Simulation summary

Formula	Space group	Case	Method	Remark	Result	lab value
LaCo3Al2	P6/mmm	-	PBEsol+DMFT	-	largest lasting moment of a d shell in the paramagnet 0.354 μB; largest instantaneous moment of a d shell 1.427 μB; mass enhancement of the quasiparticles 1.664	-
HfTiHg	P4/nmm	-	DFT (r2SCAN)	-	computed band gap 0.00 eV	-
AlBN2	Cm	+0.5% biaxial strain in the (100) plane	hybrid DFT (HSE06)	-	computed band gap 4.17 eV	-
Sn2CGe	Fmm2	-	DFT (PBEsol)	-	energy of formation 0.53 eV/atom	-
CrB-type CaSi	Cmcm	-2% uniaxial strain along [100]	hybrid DFT (HSE06)	-	density of states within about 0.2 eV of the Fermi level 0.333 states/eV per atom; mean Fermi velocity 4.556 10⁵ m/s; energy relative to the unstrained cell 2.778 meV/atom; uniaxial stress, positive in tension -1.867 GPa	-
NbO	P4/nmm	-	DFT (PBEsol)	-	volume 11.4 Å³/atom	NbO (Pm-3m): volume = 12.44 Å³/atom (diffraction)
Sr2MgAlIn2	P1	-	DFT (PBEsol)	-	density of states within about 0.4 eV of the Fermi level 0.456 states/eV per atom	-
Zr2Fe2Sn	Cmmm	-	DFT (PBEsol)	-	density 7.927 g/cm³; mean distance to the nearest neighbour 2.484 Å; lattice constant a 3.568 Å; lattice constant b 13.14 Å; lattice constant c 3.688 Å; mean distance from the Fe site to its 9 nearest neighbours 2.600 Å	-
Zr2CrN	R-3m	-	SevenNet-0 (machine-learned potential)	-	energy of formation -0.59 eV/atom	-
ordered HfSe1.5Te0.5	P3m1	-1.5% uniaxial strain along [1-100]	r2SCAN+D3(BJ)	-	lattice constant a 3.761 Å; lattice constant c 12.78 Å; density 7.587 g/cm³; mean distance to the nearest neighbour 2.690 Å; shortest distance from Te to its first shell of neighbours 2.859 Å; longest distance from Te to its first shell of neighbours 2.875 Å	-
LaBi2O4Br	P4/mmm	-1.6% uniaxial strain along [100]	DD-r2SCANH	-	computed band gap 2.60 eV	-
SrAgCuGe2	I-4m2	-	hybrid DFT (HSE06)	without LO-TO splitting	top optical phonon 215 cm-1	-
LiZn2ScSe4	I-42m	at 1.5 GPa	hybrid DFT (HSE06)	-	volume 23.9 Å³/atom	-
ZrPtAg2	Cmcm	-	DFT (PBEsol)	-	elastic Debye temperature 229.4 K	-
Sn2PbSi	C2	-	rev-vdW-DF2	-	energy of formation 0.21 eV/atom	-
ScBr2I	C2/m	at 2 GPa	r2SCAN+D3(BJ)	-	computed smallest direct gap 2.105 eV	-
ordered Ga0.6Al0.4P0.4Sb0.6	R3m	+0.5% biaxial strain in the (0001) plane	DFT (r2SCAN)	without LO-TO splitting	top optical phonon 383 cm-1	-
Mo2CuRh	I4/mmm	-	MACE-MPA-0 (machine-learned potential)	-	elastic constant C44 127.4 GPa; Poisson's ratio (Hill average) 0.355	-
NaO	P63/mmc	at 3 GPa	DFT (r2SCAN)	-	lattice constant a 3.635 Å; lattice constant c 8.086 Å; density 2.799 g/cm³; mean distance to the nearest neighbour 1.942 Å; shortest distance from O to its first shell of neighbours 1.545 Å; longest distance from O to its first shell of neighbours 1.545 Å	NaO (hexagonal, P-62m) at ambient pressure: density = 2.55 g/cm³
NaHF2	R-3m	-	DFT (r2SCAN)	-	static permittivity 5.1	-
NbAg2Au	I4/mmm	-	MACE-MPA-0 (machine-learned potential)	doubtful: it relaxed to a cell whose proportions differ from the given one's by over 8%	lowest optical phonon at the zone centre (negative if imaginary) 103.0 cm⁻¹	-
Mg6AgSn	P4/mmm	on the lattice of Mg6InSn	DFT (LDA)	-	density of states within about 0.2 eV of the Fermi level 0.349 states/eV per atom	-
ordered Hf0.25Zr0.75B	Cm	-	optB88-vdW	-	density of states within about 0.2 eV of the Fermi level 0.703 states/eV per atom	-
WFe5	P-62m	on the lattice of WNi5	DFT (r2SCAN)	doubtful; without LO-TO splitting	top optical phonon 391 cm-1	-